DFT results

When ordered YGa0.5Al0.5N2 (No. 82) (using the In2GaAlN4 cell parameters) is calculated with PBEsol, the mean nearest-neighbour (NN) spacing is 1.959 Å and the average distance from the Y site to its 4 nearest neighbors is 2.191 Å. When Cs1 F6 Fr1 Pb2 (No. 225) is calculated with r2SCAN, the softest optical mode frequency at q = 0 (negative if unstable) is -63.80 cm-1. When Hf2VCN2 (Imm2) is calculated with HSE06 (remark: not the ground state; doubtful), the calculated bandgap is 0.00 eV. When ZrZnSi (P-6m2) is calculated with HISS, the calculated bandgap is 0.00 eV. We ran PBEsol+D3(BJ)+U on Mg2 Se1 Te5 Zn4 (No. 156) and found that its electron effective mass m* is 0.15 m_0. When Al2 O4 Sr1 (No. 5) (biaxially strained by -0.75% in the (010) plane) is calculated with r2SCAN, the energy difference ΔE with respect to the unstrained lattice is 0.733 meV per atom and the average of the two in-plane principal stresses (tension taken as positive) is -1.135 GPa. We ran vdW-DF-cx on In2 Pd1 Rh1 (No. 123) and found that its density of states N(E) averaged over approximately E_F ± 0.2 eV is 0.491 states/eV per atom and its average Fermi velocity is 5.415 10⁵ m/s. When Ba2GeO4 (I4/mmm) is calculated with PBEsol (remark: without LO-TO splitting), the highest optical phonon frequency at Γ is 520 cm-1. When Sc2RuIr (P4/mmm) is calculated with OFR2, the formation energy from the elements is -0.82 eV per atom. We ran HSE06 on Ag1 Al1 S2 (No. 166) (biaxially strained by +1% in the (0001) plane) and found that its calculated direct band gap is 3.337 eV. Experimentally, unstrained Ag1 Al1 S2 (I-42d) has a band gap of 3.13 eV (single crystal, room-temperature gap). We ran HSE06 on Sb1 Te5 (No. 10) and found that its formation energy from the elements is 0.03 eV per atom. When C2 Nb3 P2 Ti1 (No. 156) is calculated with optPBE-vdW, the volume is 13.6 Å3/atom. We ran HSE06 on Hf1 N2 W1 (No. 187) and found that its density of states N(E) averaged over approximately E_F ± 0.4 eV is 0.337 states/eV per atom. We ran OFR2 on Ge2 Ir1 Sr1 (No. 166) and found that its formation energy from the elements is -0.56 eV per atom. We ran HISS on ordered Hf0.25Zr0.25Ti0.5NiGe (No. 6) and found that its longitudinal sound velocity v_l (polycrystalline) is 6.102 km/s, its v_t (polycrystal) is 3.493 km/s and its θ_D^el is 464.1 K. We ran PBEsol on Al1 Cu1 Zn2 (No. 119) and found that its ρ(300 K) is 5.9 uOhm cm. When Ge1 S1 Se1 (No. 10) is calculated with rVV10 (remark: without LO-TO splitting), the highest optical phonon frequency at Γ is 315 cm-1. When La1 Mg1 Pd2 (No. 166) is calculated with MACE-MPA-0 (machine-learned potential) (remark: without LO-TO splitting), the highest optical phonon frequency at Γ is 261 cm-1. When Au2SiTe3 (Cmc21) is calculated with MACE-MPA-0+D3(BJ) (machine-learned potential), the softest optical mode frequency at q = 0 (negative if unstable) is -28.10 cm-1. When C1 Ge7 (No. 6) is calculated with r2SCAN, the softest optical mode frequency at q = 0 (negative if unstable) is 58.57 cm-1. We ran r2SCAN on Br1 S4 Sb2 Sc1 (No. 12) and found that its unit-cell parameter a is 12.75 Å, its lattice parameter b is 3.756 Å, its c-axis lattice parameter is 9.463 Å, its mass density is 4.158 g/cc, its mean nearest-neighbour (NN) spacing is 2.655 Å and its cell angle beta (conventional cell) is 118.9 °. When Ag2 Cd1 Ge1 Se2 Te2 (No. 5) (-1% uniaxial deformation along [010]) is calculated with PET-MAD-S 1.6 (machine-learned potential), the softest optical mode frequency at q = 0 (negative if unstable) is 28.85 cm-1. We ran r2SCAN on C1 Co2 (No. 58) (+2.4% uniaxial deformation along [100]) and found that its softest optical mode frequency at q = 0 (negative if unstable) is 129.6 cm-1. When AuCuGa2Te4 (I-42m) is calculated with WC, the elastic modulus C44 is 30.11 GPa, the Poisson's ratio (Hill) is 0.333, the longitudinal sound velocity v_l (polycrystalline) is 3.536 km/s, the v_t (polycrystal) is 1.768 km/s and the θ_D^el is 194.0 K. We ran MACE-MPA-0+D3(BJ) (machine-learned potential) on Ag1 Al1 Au1 In1 S2 Se2 (No. 5) (remark: doubtful: the cell and its end members may not have kept one structure) and found that its alloy formation enthalpy from the C2 parent compounds Au2InAlS2Se2 and Ag2InAlS2Se2 is 7.700 meV per atom. We ran vdW-DF-C09 on MgHg2Zn2S5 (I-4m2) (remark: doubtful: it includes the strain energy of another functional's geometry) and found that its formation energy from the elements is -0.74 eV per atom. When ordered TiPtNiIn0.5Al0.5 (No. 115) is calculated with PBEsol, the density of states N(E) averaged over approximately E_F ± 0.2 eV is 0.795 states/eV per atom. We ran OFR2 on Cu2 Ta1 W1 (No. 6) and found that its formation energy from the elements is 0.18 eV per atom. When Li1 Mg1 Pt1 Sb1 (No. 216) is calculated with HSE06, the density of states N(E) averaged over approximately E_F ± 0.2 eV is 0.077 states/eV per atom. We ran OFR2 on Ga2 In1 Sb2 (No. 164) and found that its formation energy from the elements is 0.01 eV per atom. When C1 N4 Nb3 Ta2 (No. 156) (using the Ta2W3CN4 cell parameters) is calculated with PBEsol, the density of states N(E) averaged over approximately E_F ± 0.2 eV is 0.277 states/eV per atom. When BaCa3Si8 (R32) is calculated with PBEsol, the softest optical mode frequency at q = 0 (negative if unstable) is 68.40 cm-1.